Calculated properties

When Bi2PdRuTh2 [P-4m2] is calculated with r2SCAN+rVV10, the volume is 26.2 Å³ per atom.
When PbBaCl4 [I41/amd] is calculated with DFT (r2SCAN), the volume is 30.7 Å³ per atom.
When AgMoLi2B4 [P-6m2] is calculated with PET-MAD, harmonic (on a structure that the potential relaxed and DFT didn't), the lowest optical phonon at Γ (negative if imaginary) by a learned potential is 44 cm⁻¹, the highest phonon at Γ without the LO shift by a learned potential is 852 cm⁻¹, the lowest phonon among the waves that double the cell (negative if imaginary) by a learned potential is 28 cm⁻¹, the most imaginary phonon (negative, or 0 if there is none) by a learned potential is 0 cm⁻¹, the top of the phonon spectrum by a learned potential is 926 cm⁻¹ and the mean phonon frequency by a learned potential is 452 cm⁻¹.
When Na4ZnTeO6 [C2] is calculated with hybrid DFT (HSE06), the volume is 11.6 Å³ per atom.
When NaSbS2 [Pc] is calculated with hybrid DFT (HSE06), the energy above competing phases is 22 meV/atom.
We ran DFT (r2SCAN) on InMg3Sb3 [P63mc] and found that its formation energy is -0.34 eV per atom.
When Th2N2S [P-3m1] is calculated with a calculation of effective masses (r2SCAN on HSE06's structure, without spin-orbit coupling), the mean hole mass is 0.98 mₑ, the density-of-states mass of the electrons is 0.71 mₑ, the electron mass in the lightest direction is 0.65 mₑ, the electron mass in the heaviest direction is 0.98 mₑ, the electrons' distance to the next band at their edge is 1.67 eV and the density-of-states mass of the holes in r2SCAN is 2.68 mₑ.
We ran DFT (r2SCAN) on HfCu4Be [R3m] and found that its theoretical band gap is 0.00 eV.
When Pd3Sb [Fm-3m] is calculated with DFT (r2SCAN), the share of sunlight that a flat surface absorbs is 34 %, the plasmonic quality −ε1/ε2 at 800 nm is 1.24, the reflectance at 800 nm is 73 %, the transmittance of daylight through a film 10 nm thick is 50 % and the contrast of the reflectance between polarisations at 800 nm is 0 points.
When hexagonal magnesium diboride is calculated with r2SCAN, from the optical spectrum, the plasma energy of the free electrons is 7.10 eV. Experimentally, it has a plasma energy of 6.3 eV (in the basal plane, 295 K, ellipsometry and reflectivity).
We ran DFT (r2SCAN) on InRhRuTi [F-43m] and found that its net magnetic moment is 0.00 μB per atom.
When cubic rubidium hexafluorogermanate [Fm-3m] is calculated with DFT (r2SCAN) (remark: without LO-TO splitting), the highest zone-center phonon frequency is 604 cm⁻¹.